First-principles data

Crystal  Symmetry  System  measured  Method  Remark  Cell volume per atom [A^3/atom]
C2Co6MgTi  P4/mmm, tetragonal  -  -  PBEsol  -  10.3
Nb2RuAg  P4/mmm  -  -  PBEsol  -  16.3
TaNb2C3  Immm  -3.6% biaxial strain in the (100) plane  -  MACE-MPA-0 (machine-learned potential)  -  10.9
B2BaO6Zr  R-3, rhombohedral  -1% biaxial strain in the (0001) plane  unstrained B2BaO6Zr (R3c): volume 13.07 Å³/atom (diffraction)  PBEsol  -  12.9
Co5NiSi3  Amm2, orthorhombic  -  -  PBEsol  -  10.9
CaO6SrTi2  Pmm2, orthorhombic  -  -  PET-OMat-S (machine-learned potential)  -  12.3
BaS  P63/mmc, hexagonal  started as wurtzite  BaS (Fm-3m): volume 32.58 Å³/atom (diffraction)  PET-MAD-S 1.6+D3(BJ) (machine-learned potential)  -  39.1
ordered Ge0.375Sn0.375Si0.25  Cm, monoclinic  at 3 GPa  -  PBE  -  27.4
zinc-blende CdS  F-43m  -3% biaxial strain in the (001) plane  unstrained CdS (F-43m): volume 24.81 Å³/atom (diffraction)  Stillinger-Weber (force field)  -  23.8
WMoAgAl5  P4/mmm  -  -  PET-MAD-S 1.6 (machine-learned potential)  -  15.3
FeAlO3  R32  at 4 GPa  FeAlO3 (Pna21) at ambient pressure: volume 9.82 Å³/atom (30 K, diffraction)  r2SCAN  -  9.1
GeO6SnZn2  R3, rhombohedral  -  -  rigid-ion Morse (force field)  -  10.4
AsPt5Tl  P4/mmm, tetragonal  -  -  AM05  -  16.4
Mn2P2O7  C2/m  started as C2  volume 11.45 Å³/atom (diffraction)  LDA  not the ground state  11.0
Li3NbSTe3  R3m, rhombohedral  -  -  PBEsol  -  32.1
AlIn2N4Sc  P2/m, monoclinic  -1% biaxial strain in the (001) plane  -  PET-OMAD-S (machine-learned potential)  -  11.0